Computed values

When Cd₃MgTeSe₃ in R3m is calculated with MACE-MPA-0 (machine-learned potential), the Hill shear modulus is 13.79 GPa, the Young's modulus E in the Hill approximation is 36.95 GPa, the elastic tensor component C11 is 62.04 GPa, the elastic tensor component C12 is 29.73 GPa, the elastic tensor component C13 is 24.58 GPa and the elastic tensor component C33 is 64.29 GPa.

We ran MN15 on wurtzite GaAs (biaxial ε_∥ = +1.5%, (112̄0) plane) and found that its theoretical bandgap energy is 2.4 eV. As measured, unstrained GaAs (phase not stated) has a band gap of 1.4 eV (n+ layer, rounded value).

We ran PET-OMAD-S (machine-learned potential) on Au₄Si in I4/m and found that its V/N is 17 A^3/atom.

When Hg₂Mg₃SeTe₄ in R3m (biaxial ε_∥ = +1%, (0001) plane) is calculated with MACE-MPA-0+D3(BJ) (machine-learned potential), the strain energy per atom is 1.514 meV per atom and the avg. in-plane stress (+ = tension) is 0.730 GPa.

When Al₂CuIr in Cmme (at p = 1.5 GPa) is calculated with r2SCAN meta-GGA, the unit cell dimension a is 5.060 angstrom, the b lattice parameter is 8.035 angstrom, the cell length c is 5.189 angstrom, the theoretical density is 9.751 g cm⁻³, the average nearest-neighbor distance is 2.537 angstrom and the d_min(Ir–first shell) is 2.551 angstrom. When Al2CuIr (Cmme) is measured, a = 5.065 Å (X-ray powder diffraction, on the paper's own axes).

We ran SCAN+rVV10 on Fe₂NbV₃ in P4/mmm (remark: doubtful) and found that its magnetic moment is 0.0 μB/atom.

When Ga₂Co₃Ni₃ in Pmmm (biaxial ε_∥ = +1.2%, (001) plane) is calculated with HSE06 hybrid DFT (remark: doubtful: it relaxed to a cell whose proportions differ from the given one's by over 8%), the magnetic moment is 0.9 μB/atom.

We ran r2SCAN meta-GGA on CuMoO4 in Cmcm (+0.8% uniaxial strain along [100]) and found that its largest atomic spin magnetic moment is 0.689 μ_B, its strain energy per atom is 0.430 meV per atom and its tension-positive uniaxial stress is 1.428 GPa.

When ZnAgPO₄ in I4̄ is calculated with r2SCAN meta-GGA, the electron band mass is 0.45 mₑ.

We ran MVS on Sn6S5 in C2/m and found that its electronic DOS in a window of about ±0.4 eV centered on the Fermi energy is 0.258 states/eV per atom.

When NaLuO2 in I41/amd (on the lattice of NaTbO2) is calculated with HSE06 hybrid DFT, the theoretical bandgap energy is 5.3 eV.

We ran SCAN+rVV10 on InLaS₂ in R3̄m and found that its electron band mass is 1.41 mₑ.